Calculated properties

HfZr5Ti4Si6 [Amm2], (001)-plane biaxial strain: +3% | PBE | unit-cell parameter a: 5.481 angstrom | lattice parameter b: 13.88 angstrom | unit-cell edge length c: 7.680 angstrom | calculated density: 5.653 g/cm³ | average distance from each atom to its closest neighbor: 2.712 angstrom | minimum first-shell distance around Si: 2.695 angstrom
SnSi3CGe3 [Cm], (100)-plane biaxial strain: +0.5% | PBEsol | unit-cell parameter a: 12.54 angstrom | lattice parameter b: 3.854 angstrom | unit-cell edge length c: 6.667 angstrom | calculated density: 4.528 g/cm³ | average distance from each atom to its closest neighbor: 2.191 angstrom | minimum first-shell distance around Sn: 2.302 angstrom
Al3B4N7 [Cm], P = 6 GPa | r2SCAN+rVV10 | unit-cell parameter a: 7.286 angstrom | lattice parameter b: 5.828 angstrom | unit-cell edge length c: 7.218 angstrom | calculated density: 2.759 g/cm³ | average distance from each atom to its closest neighbor: 1.510 angstrom | minimum first-shell distance around N: 1.404 angstrom
TiSnS4 [Imma], uniaxial [001] strain of +1% | PBE | unit-cell parameter a: 6.967 angstrom | lattice parameter b: 7.408 angstrom | unit-cell edge length c: 10.49 angstrom | calculated density: 3.618 g/cm³ | average distance from each atom to its closest neighbor: 2.483 angstrom | minimum first-shell distance around Sn: 2.570 angstrom
HfZr3O8 [I-42m] | PBE | unit-cell parameter a: 5.111 angstrom | unit-cell edge length c: 10.54 angstrom | calculated density: 7.000 g/cm³ | average distance from each atom to its closest neighbor: 2.072 angstrom
rhombohedral double perovskite Ba2BiTaO6, (0001)-plane biaxial strain: +1% | PBEsol | unit-cell parameter a: 6.149 angstrom | unit-cell edge length c: 14.51 angstrom | calculated density: 7.976 g/cm³ | average distance from each atom to its closest neighbor: 2.183 angstrom | minimum first-shell distance around Ba: 2.736 angstrom | distance from barium to the furthest atom in its first coordination sphere: 3.099 angstrom
Pt2GeSi [Pmn21], -0.75% uniaxial strain along [010] | PBEsol | unit-cell parameter a: 3.645 angstrom | lattice parameter b: 5.663 angstrom | unit-cell edge length c: 6.006 angstrom | calculated density: 13.15 g/cm³ | average distance from each atom to its closest neighbor: 2.454 angstrom | minimum first-shell distance around Ge: 2.490 angstrom
AlB5N6 [Amm2], at 8 GPa | rev-vdW-DF2 | unit-cell parameter a: 5.853 angstrom | lattice parameter b: 2.573 angstrom | unit-cell edge length c: 13.69 angstrom | calculated density: 2.659 g/cm³ | average distance from each atom to its closest neighbor: 1.467 angstrom | minimum first-shell distance around Al: 1.664 angstrom
ZrPtSe4 [P-3m1], uniaxial [11-20] strain of -2% | PBE+D3(BJ) | unit-cell parameter a: 3.726 angstrom | unit-cell edge length c: 11.14 angstrom | calculated density: 7.566 g/cm³ | average distance from each atom to its closest neighbor: 2.593 angstrom | minimum first-shell distance around Pt: 2.506 angstrom | distance from platinum to the furthest atom in its first coordination sphere: 2.517 angstrom
Hf2TiVN4 [P4mm] | r²SCAN | unit-cell parameter a: 3.097 angstrom | unit-cell edge length c: 8.778 angstrom | calculated density: 10.10 g/cm³ | average distance from each atom to its closest neighbor: 2.078 angstrom | minimum first-shell distance around Ti: 1.982 angstrom | distance from titanium to the furthest atom in its first coordination sphere: 2.349 angstrom
La2NiS4 [I4/mmm] | PBE | unit-cell parameter a: 4.697 angstrom | unit-cell edge length c: 14.73 angstrom | calculated density: 4.751 g/cm³ | average distance from each atom to its closest neighbor: 2.625 angstrom | minimum first-shell distance around Ni: 2.349 angstrom | distance from nickel to the furthest atom in its first coordination sphere: 2.349 angstrom
Sc3InN4 [R-3m], +0.75% uniaxial strain along [1-100] | PBE | unit-cell parameter a: 3.251 angstrom | unit-cell edge length c: 31.35 angstrom | calculated density: 5.331 g/cm³ | average distance from each atom to its closest neighbor: 2.265 angstrom | minimum first-shell distance around In: 2.325 angstrom | distance from indium to the furthest atom in its first coordination sphere: 2.342 angstrom
Sn5S2SeTe2 [I4mm] | PBE | unit-cell parameter a: 4.334 angstrom | unit-cell edge length c: 31.65 angstrom | calculated density: 5.540 g/cm³ | average distance from each atom to its closest neighbor: 2.842 angstrom | minimum first-shell distance around Te: 3.034 angstrom | distance from tellurium to the furthest atom in its first coordination sphere: 3.494 angstrom
Ag6GaBi [Pmm2], (001)-plane biaxial strain: -1.5% | PBE | unit-cell parameter a: 3.117 angstrom | lattice parameter b: 9.495 angstrom | unit-cell edge length c: 5.295 angstrom | calculated density: 9.810 g/cm³ | average distance from each atom to its closest neighbor: 2.907 angstrom | minimum first-shell distance around Ga: 2.976 angstrom
BaTi2HfO6 [R32], P = 6 GPa | PBEsol | unit-cell parameter a: 5.538 angstrom | unit-cell edge length c: 13.03 angstrom | calculated density: 7.306 g/cm³ | average distance from each atom to its closest neighbor: 2.013 angstrom | minimum first-shell distance around Hf: 2.023 angstrom | distance from hafnium to the furthest atom in its first coordination sphere: 2.023 angstrom
beta-tin(II) fluoride [P2_12_12_1] | rev-vdW-DF2 | unit-cell parameter a: 4.674 angstrom | lattice parameter b: 5.381 angstrom | unit-cell edge length c: 8.240 angstrom | calculated density: 5.022 g/cm³ | average distance from each atom to its closest neighbor: 2.147 angstrom | minimum first-shell distance around Sn: 2.141 angstrom [lab value: a = 4.989, b = 5.139, c = 8.478 Å (diffraction, on the paper's own axes); SnF2 (monoclinic, C2/c): density = 4.875 g/cm³ (single crystal, 293 K, X-ray)]
Pb3P2As4Cl4 [P3m1], at 4 GPa | rev-vdW-DF2 | unit-cell parameter a: 6.191 angstrom | unit-cell edge length c: 9.187 angstrom | calculated density: 6.127 g/cm³ | average distance from each atom to its closest neighbor: 2.405 angstrom | minimum first-shell distance around Cl: 2.147 angstrom | distance from chlorine to the furthest atom in its first coordination sphere: 2.595 angstrom
Nb2AsP [Cm], uniaxial [001] strain of -1% | PBEsol | unit-cell parameter a: 11.94 angstrom | lattice parameter b: 3.397 angstrom | unit-cell edge length c: 10.02 angstrom | calculated density: 7.442 g/cm³ | average distance from each atom to its closest neighbor: 2.534 angstrom | minimum first-shell distance around As: 2.577 angstrom
tantala [Cmmm] | PBEsol | unit-cell parameter a: 3.845 angstrom | lattice parameter b: 13.02 angstrom | unit-cell edge length c: 3.866 angstrom | calculated density: 7.584 g/cm³ | average distance from each atom to its closest neighbor: 1.936 angstrom [lab value: Ta2O5 (rhombic): density = 8.2 g/cm³]
In2GaAl2Sb5 [R3m], uniaxial [1-100] strain of +0.5% | PBE | unit-cell parameter a: 4.532 angstrom | unit-cell edge length c: 55.37 angstrom | calculated density: 4.885 g/cm³ | average distance from each atom to its closest neighbor: 2.729 angstrom | minimum first-shell distance around Ga: 2.691 angstrom | distance from gallium to the furthest atom in its first coordination sphere: 2.747 angstrom
Cs2CoP2O7 [P-42_1m] | PBE+U | unit-cell parameter a: 8.154 angstrom | unit-cell edge length c: 6.451 angstrom
WMoTe4 [P-6m2], P = 4 GPa | rev-vdW-DF2 | unit-cell parameter a: 3.474 angstrom | unit-cell edge length c: 13.49 angstrom | calculated density: 9.304 g/cm³ | average distance from each atom to its closest neighbor: 2.714 angstrom
GaAl2N3 [Immm] | PBE | unit-cell parameter a: 2.928 angstrom | lattice parameter b: 4.139 angstrom | unit-cell edge length c: 8.790 angstrom | calculated density: 5.166 g/cm³ | average distance from each atom to its closest neighbor: 2.043 angstrom
dicobalt silicide [P6_3/mmc], P = 4 GPa | PBEsol | unit-cell parameter a: 3.829 angstrom | unit-cell edge length c: 4.798 angstrom | calculated density: 7.956 g/cm³ | average distance from each atom to its closest neighbor: 2.274 angstrom | minimum first-shell distance around Co: 2.211 angstrom | distance from cobalt to the furthest atom in its first coordination sphere: 2.515 angstrom [lab value: Co2Si (α (orthorhombic), Pnma) at ambient pressure: density = 7.42 g/cm³]
willemite-II silicon nitride, P = 4 GPa | PBEsol | unit-cell parameter a: 6.425 angstrom | calculated density: 3.513 g/cm³ | average distance from each atom to its closest neighbor: 1.740 angstrom | minimum first-shell distance around N: 1.740 angstrom | distance from nitrogen to the furthest atom in its first coordination sphere: 1.740 angstrom | dilatation ΔV/V: -1.480 % [lab value: Si3N4 (β, P63/m) at ambient pressure: density = 3.196 g/cm³ (x-ray diffraction)]
Pb2Sn2S2TeSe [Pmm2], +3% biaxial strain in the (001) plane | PBE | unit-cell parameter a: 4.411 angstrom | lattice parameter b: 6.339 angstrom | unit-cell edge length c: 17.80 angstrom | calculated density: 6.157 g/cm³ | average distance from each atom to its closest neighbor: 2.933 angstrom | minimum first-shell distance around Se: 3.043 angstrom
K3BiNb2O9 [P4mm] | PBE | unit-cell parameter a: 4.101 angstrom | unit-cell edge length c: 12.34 angstrom | calculated density: 5.250 g/cm³ | average distance from each atom to its closest neighbor: 2.187 angstrom | minimum first-shell distance around Nb: 1.944 angstrom | distance from niobium to the furthest atom in its first coordination sphere: 2.051 angstrom
Sr2NiTaO6 [Fm-3m] | PBE+U | unit-cell parameter a: 7.974 angstrom
GeSiO4 [C2221] | PBEsol | unit-cell parameter a: 7.076 angstrom | lattice parameter b: 7.080 angstrom | unit-cell edge length c: 7.014 angstrom | calculated density: 3.114 g/cm³ | average distance from each atom to its closest neighbor: 1.649 angstrom
Zr2I3Br3 [Pm] | PBE+D3(BJ) | unit-cell parameter a: 6.829 angstrom | lattice parameter b: 6.340 angstrom | unit-cell edge length c: 7.077 angstrom | calculated density: 4.925 g/cm³ | average distance from each atom to its closest neighbor: 2.772 angstrom | angle between the a and c axes of the conventional cell: 117.9 deg
TaV3O8 [Amm2] | PBEsol | unit-cell parameter a: 5.917 angstrom | lattice parameter b: 5.721 angstrom | unit-cell edge length c: 8.500 angstrom | calculated density: 5.330 g/cm³ | average distance from each atom to its closest neighbor: 1.819 angstrom | minimum first-shell distance around V: 1.680 angstrom
Ag2Cu3NiSn2 [Pm], (001)-plane biaxial strain: -2.4% | PBE | unit-cell parameter a: 4.904 angstrom | lattice parameter b: 4.353 angstrom | unit-cell edge length c: 5.924 angstrom | calculated density: 9.231 g/cm³ | average distance from each atom to its closest neighbor: 2.649 angstrom | minimum first-shell distance around Cu: 2.574 angstrom